KYS2 [P63/mmc] | r²SCAN+rVV10 | cell volume per atom 25.5 Å³/atom; vs measured: KYS2 (R-3m): volume 25.54 Å³/atom (293 K, diffraction)
AgLaMn2O6 [Imma] | PBE | cell volume per atom 12.4 Å³/atom
Mg(HF2)2 [P4/nbm, No. 125] | r²SCAN+rVV10 | cell volume per atom 8.5 Å³/atom
Ba5Al5Pb [P-6m2, No. 187] | r2SCAN | cell volume per atom 32.8 Å³/atom
MgNiZn [Imma, No. 74] | r2SCAN | cell volume per atom 14.2 Å³/atom
PdSe2Br6 [P-1, No. 2] | r²SCAN+rVV10 | cell volume per atom 30.1 Å³/atom
CsVP2O7 [P21/c, No. 14] | r²SCAN+U | cell volume per atom 14.3 Å³/atom; vs measured: volume 14.11 Å³/atom (diffraction)
BaFeO3 [P63mc] | r2SCAN | cell volume per atom 12.9 Å³/atom; vs measured: BaFeO3 (R3m): volume 13.08 Å³/atom (293 K, diffraction)
Li2CoBe2 [I4/mmm] | r2SCAN | cell volume per atom 11.4 Å³/atom
CoBe4Si [F-43m, No. 216] | r2SCAN | cell volume per atom 8.3 Å³/atom
CsTlSe [P63mc, No. 186] | PBE | cell volume per atom 42.7 Å³/atom
CaAgPb [Pnma, No. 62] | r2SCAN | cell volume per atom 25.9 Å³/atom
KNaO [P-1, No. 2] | r2SCAN | cell volume per atom 18.3 Å³/atom
CsCl·2H2O [P4mm, No. 99] | r²SCAN+rVV10 | cell volume per atom 14.9 Å³/atom
Na2Co2O5 [Ccc2] | r2SCAN | cell volume per atom 15.9 Å³/atom
Na4NiPdP4 [C2/m, No. 12] | r2SCAN | cell volume per atom 20.2 Å³/atom